Within HSE06, baddeleyite TiO₂(010) surface (9.7 Å thick film) is found to have a calculated Eg^dir of 3.208 eV. In experiments on bulk TiO2 (anatase, I41/amd), the smallest direct gap is 3.98 eV (experiment quoted from earlier work).
The (001) surface of SnGe3 (Cmcm) (6.3 Å film, hydrogen-capped) was studied in HISS, where its calculated Eg^dir equals 2.217 eV.
Within HISS+SOC, Pb₂SeTe(100) surface (I4₁/amd) (9.4 Å thick film) is found to have a calculated Eg^dir of 0.326 eV. Measurements on bulk PbSe0.5Te0.5 (alloy, Fm-3m) find a band gap of 0.3 eV (300 K, optical gap).
Ba₂PN₃(001) surface (P1̄) (18.8 Å thick film) was studied in HISS+SOC, where its calculated Eg^dir equals 3.300 eV.
CdZn₃Se₂Te₂(112̄0) surface (P3m1) (6.3 Å thick film) was studied in rMS-RPBEl, where its calculated Eg^dir equals 2.189 eV.
HfSn₃S₄Se₄ (Cm) was studied in LDA, where its calculated Eg^dir equals 0.538 eV.
Within HSEsol, Cs₂TeCl₄Br₂(100) surface (I4/mmm) (15.1 Å thick film) is found to have a calculated Eg^dir of 3.306 eV.
NaTlO2 (I41/amd) was studied in HSE06, where its calculated Eg^dir equals 2.904 eV.
Within HSE06+D3, a 2D form of SiBiTe₃ (R3̄) (layer count 2) is found to have a calculated Eg^dir of 1.814 eV and a hole effective mass (harmonic mean over directions) of 0.623 m₀. In experiments on bulk SiBiTe3 (R-3), the band gap is 0.25 eV (infrared absorption edge).
Ca₂BiF (P2₁/c) was studied in PBEsol, where its calculated Eg^dir equals 0.987 eV.
BaAg₂SiS₂Te₂(100) surface (C2) (7.1 Å thick film) was studied in HSE12s, where its calculated Eg^dir equals 2.747 eV.
Within HSE06, a (010) film of Mg2BN2Br (about 10 Å thick, with Al for the outermost B) is found to have a calculated Eg^dir of 2.898 eV.
BaCdS₂(001) surface (Pnma) (20.7 Å thick film) was studied in HSE06, where its calculated Eg^dir equals 2.503 eV.
Within HISS, the (001) surface of tolovkite (IrSbS) (P213) (6.0 Å film) is found to have a calculated Eg^dir of 1.286 eV.
Within HSE06, K₂TlBr₃(100) surface (Immm) (9.3 Å thick film) is found to have a calculated Eg^dir of 4.399 eV.
Ga₅P₂Sb₃(100) surface (Imm2) (8.3 Å thick film) was studied in LDA, where its calculated Eg^dir equals 0.840 eV. As measured, GaP0.40Sb0.60 (alloy, zinc blende, F-43m) has a band gap of 1.04 eV (film, 300 K, spectroscopic ellipsometry).
The (100) surface of Sr2ScO3Cl (P4/nmm) (10.2 Å film) was studied in HSE06, where its calculated Eg^dir equals 4.232 eV.
Within HSE06+D3, HfSnS₄ (P2₁/m) is found to have a calculated Eg^dir of 2.422 eV.
Cs₂TiClBr₅(100) surface (I4mm) (3.7 Å thick film) was studied in HISS+SOC, where its calculated Eg^dir equals 3.478 eV.
Within r2SCAN, CsRbPdS₂(100) surface (Imm2) (11.0 Å thick film) is found to have a calculated Eg^dir of 0.752 eV.
Within LDA, Ca₂RuH₆(111) surface (Fm3̄m) (4.1 Å thick film) is found to have a calculated Eg^dir of 2.546 eV.
chalcopyrite BeGeAs₂(110) surface (7.6 Å thick film) was studied in TASK, where its calculated Eg^dir equals 1.488 eV.
Within HSE06, TlSe-type InGaTe₂(100) surface (8.3 Å thick film) is found to have a calculated Eg^dir of 1.019 eV.
Within HSE06, SrCuO₆I(112̄0) surface (P312) (5.1 Å thick film) is found to have a calculated Eg^dir of 2.245 eV and a max. atomic spin moment ms of 0.000 μ_B.
Within HSE06, Li₂HgHF₆(100) surface (C2/m) (11.2 Å thick film) (remark: doubtful: the gap is so narrow that the bands may be crossed or inverted) is found to have a calculated Eg^dir of 0.065 eV.
RbKSb2S4 (C2) was studied in HISS, where its calculated Eg^dir equals 2.770 eV.
Within LDA, a 2D form of YI₃ (R3̄) (layer count 2) is found to have a calculated Eg^dir of 2.978 eV.
Within HSE06+D3(BJ), a sheet of WMoS3Se (Cm) (3 layers) is found to have a calculated Eg^dir of 1.175 eV.
KHS (R3m) was studied in HSE06, where its calculated Eg^dir equals 4.349 eV.
Within HSE06, Ca₂AlBiO₆ (P2₁/c) is found to have a calculated Eg^dir of 3.508 eV.
BiCoO₃ (Pnma) was studied in HSE12+SOC, where its calculated Eg^dir equals 2.357 eV.
Within HISS, the (11-20) surface of Mg2CdHgTe4 (P3m1) (11.4 Å film) is found to have a calculated Eg^dir of 2.409 eV.